Thermal expansion at 300 K: theory against experiment

### NiAs-type NiTe (P63/mmc)
| source | value | notes |
|---|---|---|
| PET-OMAD-S (machine-learned potential) | 15.45 10⁻⁶/K | calculated |
| DFT (PBEsol) | 13.96 10⁻⁶/K | calculated |
| measured | 15 10⁻⁶/K | 300 K |

### Al2SiO5 (Pnnm)
| source | value | notes |
|---|---|---|
| r²SCAN, quasi-harmonic to first order | 6 10⁻⁶/K | calculated |
| DFT (r2SCAN) | 6.2 10⁻⁶/K | calculated |
| measured | 8.5 10⁻⁶/K | 300 to 1273 K, powder XRD |
| measured | 8.7 10⁻⁶/K | andalusite, 298 to 573 K |
| measured | 6.2 10⁻⁶/K | andalusite, 293 to 1273 K |

### LaNiO3 (R-3c)
| source | value | notes |
|---|---|---|
| r²SCAN+U | 10.4 10⁻⁶/K | calculated |
| measured | 12.3 10⁻⁶/K | 298 to 1073 K, oxygen-nonstoichiometric (3-δ), may include chemical expansion |
| measured | 12.5 10⁻⁶/K | rhombohedral |
| measured | 13.7 10⁻⁶/K | polycrystal, 56.5% dense, 298 to 1223 K, dilatometry in air |

### type-I clathrate Na4Si23
| source | value | notes |
|---|---|---|
| r²SCAN, quasi-harmonic to first order | 8.64 10⁻⁶/K | calculated |
| DFT (r2SCAN) | 9 10⁻⁶/K | calculated |
| measured | 20 10⁻⁶/K | type I clathrate, 298 K |

### CaCrO4 (I41/amd)
| source | value | notes |
|---|---|---|
| DFT (PBEsol) | 8.204 10⁻⁶/K | calculated |
| PET-OMAD-S (machine-learned potential) | 8.989 10⁻⁶/K | calculated |
| DFT (r2SCAN) | 7.218 10⁻⁶/K | calculated |
| measured | 20.6 10⁻⁶/K | powder, along c, 298 to 848 K, variable-temperature X-ray diffraction |

### MoS2 (P63/mmc)
| source | value | notes |
|---|---|---|
| r²SCAN+rVV10 | 7.7 10⁻⁶/K | calculated |
| measured | 5.84 10⁻⁶/K | hexagonal, polycrystal, 300 to 810 K, pellet, 95% dense |

### chalcopyrite AgGaSe2 (I-42d)
| source | value | notes |
|---|---|---|
| DFT (PBEsol) | 4.875 10⁻⁶/K | calculated |
| PET-OMAD-S (machine-learned potential) | 7.134 10⁻⁶/K | calculated |
| DFT (r2SCAN) | 6.9 10⁻⁶/K | calculated |
| measured | 6.5 10⁻⁶/K | chalcopyrite, 301 K, average over axes, X-ray powder diffraction |
| measured | 7.1 10⁻⁶/K | 300 K |

### V2AlC MAX phase
| source | value | notes |
|---|---|---|
| DFT (r2SCAN) | 7 10⁻⁶/K | calculated |
| r²SCAN, quasi-harmonic to first order | 6.9 10⁻⁶/K | calculated |
| measured | 9.4 10⁻⁶/K | 211 MAX phase, polycrystal, dilatometry |